Simulation summary

We ran DFT (r2SCAN) on Hf8Sr3Li2N12 in R-3m, No. 166 and found that its theoretical band gap is 0.00 eV.
We ran hybrid DFT (HSE06) on AgI2 in C2/m, No. 12 and found that its theoretical band gap is 1.83 eV.
As measured, BaSiN2 (Cmce) has a band gap of 4.1 eV (powder, diffuse reflectance). When BaSiN2 in Cmce is calculated with hybrid DFT (HSE06), the theoretical band gap is 4.12 eV.
We ran DD-RSH-CAM with spin-orbit coupling on CsSb3O4I2 in P1, No. 1 and found that its theoretical band gap is 3.45 eV.